Ga3PO7 (R3m): calculated and measured properties

### Lattice constant a
| source | value | notes |
|---|---|---|
| PBE | 8.015 Å | calculated |
| r2SCAN | 7.903 Å | calculated |
| LDA | 7.843 Å | calculated |
| PBEsol | 7.917 Å | calculated |
| expt. | 7.885 Å | trigonal |
| expt. | 7.897 Å | single crystal, 293 K, single-crystal X-ray diffraction |

### Lattice constant c
| source | value | notes |
|---|---|---|
| PBEsol | 6.758 Å | calculated |
| PBE | 6.825 Å | calculated |
| LDA | 6.702 Å | calculated |
| r2SCAN | 6.739 Å | calculated |
| expt. | 6.757 Å | single crystal, 293 K, single-crystal XRD |
| expt. | 6.727 Å | trigonal |

### Volume
| source | value | notes |
|---|---|---|
| GFN1-xTB (tight binding) | 11.84 Å³/atom | calculated |
| BEEF-vdW | 11.56 Å³/atom | calculated |
| r2SCAN | 11.05 Å³/atom | calculated |
| r²SCAN+rVV10 | 10.96 Å³/atom | calculated |
| r²SCAN+D4 | 10.96 Å³/atom | calculated |
| HSE06 | 11.09 Å³/atom | calculated |
| LDA | 10.9 Å³/atom | calculated |
| PBEsol | 11.11 Å³/atom | calculated |
| r²SCANh | 10.96 Å³/atom | calculated |
| PBE | 11.51 Å³/atom | calculated |
| AM05 | 11.16 Å³/atom | calculated |
| MACE-MPA-0 (machine-learned potential) | 11.45 Å³/atom | calculated |
| PET-OMAD-S (machine-learned potential) | 11.15 Å³/atom | calculated |
| SevenNet-0 (machine-learned potential) | 11.49 Å³/atom | calculated |
| expt. | 11.06 Å³/atom | 293 K, diffraction |

### Density
| source | value | notes |
|---|---|---|
| HSE06 | 4.79 g/cm³ | calculated |
| PBE | 4.62 g/cm³ | calculated |
| r2SCAN | 4.81 g/cm³ | calculated |
| PBEsol | 4.782 g/cm³ | calculated |
| LDA | 4.914 g/cm³ | calculated |
| r²SCANh | 4.85 g/cm³ | calculated |
| r²SCAN+rVV10 | 4.85 g/cm³ | calculated |
| expt. | 4.843 g/cm³ | trigonal, calculated from X-ray cell |
| expt. | 4.807 g/cm³ | single crystal, 293 K, X-ray density, single-crystal XRD |